DFT results

Within HSE06 hybrid DFT, the (103) surface of BaLuCuFeO5 (P4mm) (ending in half a plane of O over Ba, O and Fe, from the bulk band edges) is found to have an ionization potential of 5.42 eV.

A (110)-oriented surface of PF5 (No. 87) (top layer F, then F and PF, from the bulk band edges) was studied in r²SCAN+rVV10, where its ionization potential equals 10.55 eV.

Within HSE06 hybrid DFT, a (201)-oriented surface of AlBa3As3 (No. 64) (top layer Ba, then As, Ba, As, Al, Ba, As and Ba, from the bulk band edges) is found to have an ionization potential of 3.14 eV.

A (110)-oriented surface of NbKF6 (No. 132) (top layer F, then 2 F, from the bulk band edges) was studied in r2SCAN meta-GGA, where its ionization potential equals 9.85 eV.

Within r2SCAN meta-GGA, a (110)-oriented surface of RuNd3O7 (No. 38) (top layer half a layer of O, then O and O, from the bulk band edges) (remark: 4f levels left out) is found to have an ionization potential of 5.86 eV.

A (001)-oriented surface of CrCsP2O7 (No. 14) (top layer O, then O and Cs, from the bulk band edges) was studied in r²SCAN+U, where its ionization potential equals 6.85 eV.

In experiments on SnCsI3 (Pnma), the ionisation energy is 5.63 eV (powder, He I UPS after Ar sputtering). A (100)-oriented surface of B-β SnCsI3 (top layer I, then CsSnI, from the bulk band edges) was studied in r²SCAN+rVV10, where its ionization potential equals 4.51 eV.

A (001)-oriented surface of CdMgTe2 (No. 115) (top layer half a layer of Cd, then Te, from the bulk band edges) was studied in r²SCAN+rVV10, where its ionization potential equals 5.73 eV.

A (20-1)-oriented surface of NaCu2Se2O10H2 (No. 12) (top layer O, then O, Se and H, from the bulk band edges) was studied in r2SCAN meta-GGA, where its ionization potential equals 8.49 eV.

A (100)-oriented surface of MgSrO2 (No. 62) (top layer Mg (out of SrMg), then half a layer of O, Sr (out of SrMg), O, O, SrMg, 2 O, SrMg and O, from the bulk band edges) was studied in r2SCAN meta-GGA, where its ionization potential equals 3.91 eV.

Within HSE06 hybrid DFT, a (011)-oriented surface of Nb2Te3O11 (No. 18) (top layer O (out of TeO2), then O, O, Te, O, TeO (out of TeO2) and O, from the bulk band edges) is found to have an ionization potential of 7.95 eV.

Within r2SCAN meta-GGA, a (010)-oriented surface of LiNaCO3 (No. 1) (top layer Na, then O, from the bulk band edges) is found to have an ionization potential of 4.94 eV.

As measured, TiSrO3 (cubic perovskite, Pm-3m) has an ionisation energy of 7.5 eV ((001) face, photoelectron spectroscopy). A (110)-oriented surface of cubic TiSrO3 (No. 221) (top layer half a layer of O, then SrTiO, from the bulk band edges) was studied in r2SCAN meta-GGA, where its ionization potential equals 6.38 eV.

Within HSE06 hybrid DFT, the (101) surface of chalcopyrite AgAlSe2 (I-42d) (ending in Se over Al, from the bulk band edges) is found to have an ionization potential of 6.46 eV.

Within r2SCAN meta-GGA, a (001)-oriented surface of CoSF (No. 10) (top layer S, then Co, from the bulk band edges) is found to have an ionization potential of 5.39 eV.

Within HSE06 hybrid DFT, a (010)-oriented surface of Ba3P3N7 (No. 13) (top layer 2 Ba, then N, from the bulk band edges) is found to have an ionization potential of 2.50 eV.

A (001)-oriented surface of FeS6F2 (No. 2) (top layer S, then S and S, from the bulk band edges) was studied in r²SCAN+rVV10, where its ionization potential equals 5.01 eV.

Within r2SCAN meta-GGA, a (10-11)-oriented surface of NaBS2 (No. 167) (top layer S, then BS, from the bulk band edges) is found to have an ionization potential of 6.09 eV.

A (201)-oriented surface of Ni3O4 (No. 65) (top layer O, then Ni3O2, from the bulk band edges) was studied in r²SCAN+U, where its ionization potential equals 6.22 eV.

Within HSE06 hybrid DFT, the (100) surface of LiMnVF6 (P42nm) (ending in 3 F over LiMnV, from the bulk band edges) is found to have an ionization potential of 7.61 eV.

Within r²SCAN+rVV10, a (101)-oriented surface of SnIn2ZnAs4 (No. 121) (top layer half a layer of Zn, then As, from the bulk band edges) is found to have an ionization potential of 5.00 eV.

Within HSE06 hybrid DFT, a (10-1)-oriented surface of HfMnCa2O6 (No. 14) (top layer O, then O and O, from the bulk band edges) is found to have an ionization potential of 7.20 eV.

Within HSE06 hybrid DFT, a (10-17)-oriented surface of AgLaTeS (No. 166) (top layer S, then Te, from the bulk band edges) is found to have an ionization potential of 5.63 eV.

Within HSE06 hybrid DFT, a (10-11)-oriented surface of MnNiCa3O6 (No. 167) (top layer O, then CaNi, from the bulk band edges) is found to have an ionization potential of 5.68 eV.